DFT results

With PBEsol, we obtain for Hf4AlC2As [P-6m2, no. 187] (on the lattice of Hf4SnC2As) a density of electronic states g(E) within roughly 0.2 eV on either side of the Fermi level of 0.430 states/eV per atom. With r2SCAN-L, we obtain for Hf2TaVSi4 [Pmm2] a density of electronic states g(E) within roughly 0.2 eV on either side of the Fermi level of 0.507 states/eV per atom. With OFR2, we obtain for PtCo3Ag3Cu [P-4m2, no. 115] a density of electronic states g(E) within roughly 0.2 eV on either side of the Fermi level of 0.742 states/eV per atom, a spin polarization around the Fermi energy of -62.09 % and a largest atomic spin magnetic moment of 1.853 Bohr magnetons. Calculations on PtNO2F6 [Cmmm, no. 65] (+1.6% uniaxial strain along [010]) with LDA yield a density of electronic states g(E) within roughly 0.2 eV on either side of the Fermi level of 0.731 states/eV per atom, a spin polarization around the Fermi energy of -55.60 % and a largest atomic spin magnetic moment of 0.418 Bohr magnetons. Calculations on NiCuAl4 [C2/m, no. 12] with HSE06 yield a density of electronic states g(E) within roughly 0.2 eV on either side of the Fermi level of 0.284 states/eV per atom. With HSE03, we obtain for TmMn2Ge2 [I4/mmm, no. 139] (+3% biaxial strain in the (110) plane) a density of electronic states g(E) within roughly 0.2 eV on either side of the Fermi level of 0.326 states/eV per atom, a spin polarization around the Fermi energy of -45.13 % and a largest atomic spin magnetic moment of 3.739 Bohr magnetons. Experiment gives unstrained TmMn2Ge2 (I4/mmm) an ordered moment of 6.63 μB (polycrystal, for Tm, 2 K, neutron powder diffraction). Calculations on Pt3Ag2Cu2 [I4mm, no. 107] with vdW-DF3-opt2 yield a density of electronic states g(E) within roughly 0.2 eV on either side of the Fermi level of 0.654 states/eV per atom. With N12, we obtain for La2Rh4FeBi3 [P-4m2, no. 115] (remark: not the ground state) a density of electronic states g(E) within roughly 0.2 eV on either side of the Fermi level of 0.725 states/eV per atom, a spin polarization around the Fermi energy of -10.15 % and a largest atomic spin magnetic moment of 2.709 Bohr magnetons. Calculations on HfNiGa [P-62m] (+1.5% biaxial strain in the (0001) plane) with r2SCAN yield a density of electronic states g(E) within roughly 0.2 eV on either side of the Fermi level of 0.293 states/eV per atom, a strain energy of 4.920 meV/atom and an average in-plane normal stress (+ tensile, − compressive) of 3.577 GPa. With rev-vdW-DF2, we obtain for Ge3S4Te2 [P3m1, no. 156] (+1% biaxial strain in the (0001) plane, other dimensions held) a density of electronic states g(E) within roughly 0.2 eV on either side of the Fermi level of 0.483 states/eV per atom, a strain energy of 2.010 meV/atom and an average in-plane normal stress (+ tensile, − compressive) of 1.462 GPa. With TM, we obtain for Mo2ZnC [R-3m] a density of electronic states g(E) within roughly 0.2 eV on either side of the Fermi level of 0.762 states/eV per atom and a Fermi-surface average of v_F of 3.550 10⁵ m/s. With HSE06, we obtain for Ta2NbMo5 [I4/mmm, no. 139] a density of electronic states g(E) within roughly 0.2 eV on either side of the Fermi level of 0.449 states/eV per atom, a polycrystalline shear modulus in the Voigt-Reuss-Hill approximation of 100.5 GPa, a Hill-averaged Young's modulus of 266.6 GPa, an elastic stiffness c11 of 384.8 GPa, an elastic stiffness c12 of 230.7 GPa and an elastic stiffness c13 of 155.7 GPa.